Computed values

orthorhombic CrMoO$_{6}$ [Amm2] by DFT-PBEsol -> electron band mass 0.87 mₑ
rutile tin(IV) oxide, +1.5% [001] uniaxial strain, lateral dimensions fixed by DFT-PBE -> E$_{strained}$ − E$_{unstrained}$ 2.954 meV/atom, σ$_{uniaxial}$ (tensile > 0) 5.314 GPa
α-quartz germanium(IV) oxide, biaxial ε$_{∥}$ = +3%, (0001) plane by DFT-PBEsol -> lattice parameter a 5.137 Å, unit-cell edge length c 5.612 Å, D$_{calc}$ 4.064 g/cm^3, average distance from each atom to its closest neighbor 1.753 Å, shortest O nearest-neighbour distance 1.753 Å, longest center-to-vertex distance in the O coordination polyhedron 1.758 Å; vs measured: unstrained GeO2 (hexagonal, P3121): density = 4.25 g/cm³ (298 K); unstrained GeO2 (α-quartz type, P3121): a = 4.987, c = 5.652 Å (299 K)
orthorhombic plumbous oxide by HSE06@PBE -> calculated minimum direct band gap 3.104 eV; vs measured: PbO (P4/nmm): smallest direct gap = 2.84 eV (300 K, optical absorption)
rhombohedral Al$_{2}$Ga$_{2}$Sc$_{3}$LuO$_{12}$ [R3], -1.2% [0001] uniaxial strain by r2SCANh -> calculated band-gap energy 6.0 eV
ZrSi7C8 [P3m1] by DFT-PBEsol -> formation energy -0.2 eV per atom
MgHg2SeTe2 [P3m1], +0.75% shear strain between [0001] and [11-20] by DFT (LDA) (remark: doubtful: the cell may not be fully relaxed) -> E$_{strained}$ − E$_{unstrained}$ 0.067 meV/atom
CsGeI2Br [Pmmm], +2% biaxial strain in the (001) plane by DFT-r2SCAN (remark: without LO-TO splitting) -> maximum zone-center phonon frequency (no LO-TO splitting) 134 cm⁻¹
trigonal AlInN$_{2}$ [P3m1], biaxial ε$_{∥}$ = +1%, (0001) plane by DFT-PBE -> lattice parameter a 3.370 Å, unit-cell edge length c 5.477 Å, D$_{calc}$ 5.234 g/cm^3, average distance from each atom to its closest neighbor 1.976 Å, shortest N nearest-neighbour distance 1.881 Å, longest center-to-vertex distance in the N coordination polyhedron 2.209 Å
rhombohedral NbHf$_{6}$C$_{4}$N$_{3}$ [R3m] by DFT-r2SCAN -> calculated band-gap energy 0.0 eV
BeGeP4SnZn [I-4], sheared by +1.5% between the [001] and [110] axes by DFT (LDA) -> directional harmonic mean hole mass ⟨1/m$_{h}$*⟩⁻¹ 0.222 mₑ
LiBO2 [P21/c], -0.5% biaxial strain in the (001) plane by DFT-r2SCAN -> electron band mass 0.63 mₑ
LuF3 [P-3m1], at 12 GPa by PET-OMat-S+D3(BJ) (machine-learned potential) -> volume per atom 12 Å3/atom
rhombohedral PbSi$_{9}$ [R3m] by PET-OMat-S (machine-learned potential) -> bulk modulus K 73 GPa
cubic GaV$_{4}$S$_{8}$ [F$\bar{4}$3m] by LDA (VWN) -> magnetic moment 0.0 μB per atom; vs measured: saturation moment per atom = 0.062 μB
orthorhombic SnMg$_{6}$P [Amm2] by PW91 (remark: doubtful) -> DOS near E$_{F}$ (about ±0.2 eV) 0.359 states/eV per atom
Ta2TiVC4 [C2/m], -2% uniaxial strain along [010] by DFT-PBEsol -> volume per atom 10 Å3/atom
Fe2Co3Ni3 [P-4m2], -3% biaxial strain in the (001) plane by MEAM (force field) -> E$_{strained}$ − E$_{unstrained}$ 18.88 meV/atom, average in-plane stress (tensile positive) -9.430 GPa
rhombohedral lithium indate [R$\bar{3}$m] by DFT-PBEsol -> calculated band-gap energy 2.3 eV; vs measured: LiInO2 (tetragonal, I41/amd): band gap = 4.0 eV (powder, UV-vis diffuse reflectance)
tetragonal Ni$_{3}$Co$_{3}$FeGe [P4mm] by DFT-PBEsol -> volume per atom 11 Å3/atom
trigonal Al$_{2}$GaSb$_{3}$ [P3m1] by DFT-PBEsol -> elastic stiffness coefficient c$_{33}$ 103.9 GPa, elastic stiffness coefficient c$_{44}$ 26.10 GPa, Poisson's ratio (Hill) 0.266, empirical Vickers hardness estimate 4.468 GPa, longitudinal wave speed c$_{L}$ in a polycrystal 4.465 km s⁻¹, polycrystalline shear wave velocity 2.522 km s⁻¹
cubic FeK$_{3}$F$_{6}$ [Fm$\bar{3}$m] by PBE+U -> formation energy -2.9 eV per atom
tetragonal niobyl arsenate [P4/nmm], -1% [110] uniaxial strain by MACE-MPA-0+D3(BJ) (machine-learned potential) -> E$_{strained}$ − E$_{unstrained}$ 0.576 meV/atom, σ$_{uniaxial}$ (tensile > 0) -1.360 GPa
tetragonal Ti$_{2}$ZrBa$_{3}$Se$_{9}$ [P4mm], biaxial ε$_{∥}$ = +2.4%, (100) plane by DFT-PBEsol -> DOS near E$_{F}$ (about ±0.4 eV) 0.241 states/eV per atom, E$_{strained}$ − E$_{unstrained}$ 6.107 meV/atom, average in-plane stress (tensile positive) 1.627 GPa
rhombohedral Ta$_{2}$LiRbO$_{6}$ [R32] by DFT-PBE -> lowest Γ-point phonon frequency excluding acoustic modes (imaginary reported as negative) -191.8 cm⁻¹
w-BN [P63mc], +3% uniaxial strain along [0001] by PBE0+D4 -> calculated minimum direct band gap 9.886 eV; vs measured: BN (hexagonal (h-BN), P63/mmc): smallest direct gap = 6.45 eV (film, doped, 300 K, photocurrent excitation spectroscopy)
rhombohedral Ga$_{2}$In$_{2}$PAs$_{3}$ [R3m] by DFT-PBEsol -> formation energy -0.2 eV per atom
rhombohedral Al$_{4}$Cu [R$\bar{3}$m] by DFT (LDA) -> volume per atom 15 Å3/atom
Ti2CrB2 [P4/mbm] by PET-OMat-S (machine-learned potential) -> G$_{VRH}$ 165.0 GPa, VRH-averaged elastic modulus E 394.3 GPa, elastic stiffness coefficient c$_{11}$ 429.2 GPa, elastic stiffness coefficient c$_{12}$ 114.7 GPa, elastic stiffness coefficient c$_{13}$ 115.0 GPa, elastic stiffness coefficient c$_{33}$ 391.6 GPa
In2AlP3 [P-3m1] by PET-OMat-S (machine-learned potential) -> formation energy -0.1 eV per atom
InGaAsSb [Pmm2], -0.75% biaxial strain in the (001) plane by PET-OMAD-S (machine-learned potential) (remark: without LO-TO splitting) -> maximum zone-center phonon frequency (no LO-TO splitting) 221 cm⁻¹
monoclinic MoWS$_{2}$Se$_{2}$ [Pm], biaxial ε$_{∥}$ = -3%, (001) plane by revPBE (remark: doubtful) -> electron band mass 0.47 mₑ